Calculated properties

Fe4Mo3O13 (P1)
functional: r2SCAN+U
crystallographic density Dx: 2.37 g/cc
E_hull (compound itself excluded from the hull): 182 meV per atom

Li2PtAl (F-43m)
functional: GGA-PBE
total magnetic moment per atom: 0.0 μB/atom

Cl₁₆Ga₄Hg₁₁P₄ (C2/m)
functional: r2SCAN+rVV10
volume per atom: 29 Å^3/atom
lab value: volume 29.07 Å³/atom (293 K, diffraction)

Gd₂H₄Y (I4/mmm)
functional: r²SCAN
total magnetic moment per atom: 2.3 μB/atom